First-principles data

Ce5LaN6 in C2/m by r2SCAN → volume per atom 16.7 A^3/atom
C6H16CdN2O11 in C2/c by r²SCAN+rVV10 → volume per atom 8.6 A^3/atom [experiment: volume = 9.24 Å³/atom (293 K, diffraction)]
FeScZn4 in F-43m by r2SCAN → volume per atom 14.8 A^3/atom
kaliochalcite (Cu2H3KO10S2) by r²SCAN+U → volume per atom 10.6 A^3/atom
Cu2MnAlSe4 in I-4 by r2SCAN → volume per atom 22.0 A^3/atom
iron germanium sulfide in Pnma by r2SCAN → volume per atom 18.7 A^3/atom
Ag2CeRb2Se4 in C2/m by r²SCAN+rVV10 → volume per atom 28.0 A^3/atom
CaGaMg in Pnma by r2SCAN → volume per atom 24.4 A^3/atom